Calculations on SrNi2Ge (P63/mmc) with r2SCAN+rVV10 yield a cell volume per atom of 18.8 Å3/atom.
Calculations on BaTi4O9 (Pmmn) with DFT-r2SCAN yield a cell volume per atom of 12.5 Å3/atom.
With r2SCAN+rVV10, we obtain for LaGaTe2 (Cmcm) a cell volume per atom of 32.8 Å3/atom.
Calculations on Ca6GaN5 (P63/mcm) with r2SCAN+rVV10 yield a cell volume per atom of 17.1 Å3/atom.
With DFT-r2SCAN, we obtain for Nb5AlSn2 (I4/mcm) a cell volume per atom of 18.5 Å3/atom.
Calculations on ZrPdSn (F-43m) with r2SCANh yield a cell volume per atom of 21.3 Å3/atom. As measured, it has a volume of 21.05 Å³/atom (diffraction).
With HSEsol, we obtain for ZrSnSe4 (Imm2) a cell volume per atom of 26.3 Å3/atom.
With r2SCAN+rVV10, we obtain for Hf9Re4O3 (P63/mmc) a cell volume per atom of 16.2 Å3/atom.
With r2SCAN+rVV10, we obtain for ordered Cd0.5Zn0.5Te0.5Se0.5 (R3m) a cell volume per atom of 28.2 Å3/atom.
With DFT-r2SCAN, we obtain for Fe15Pt40In (P1) a cell volume per atom of 14.8 Å3/atom.
Calculations on 2H-CuGaO2 (P63/mmc) with DFT-r2SCAN yield a cell volume per atom of 10.9 Å3/atom. Experiment gives CuGaO2 (R-3m) a volume of 11.32 Å³/atom (diffraction).
With DFT-r2SCAN, we obtain for PrCu4Al (P-6m2) a cell volume per atom of 16.0 Å3/atom.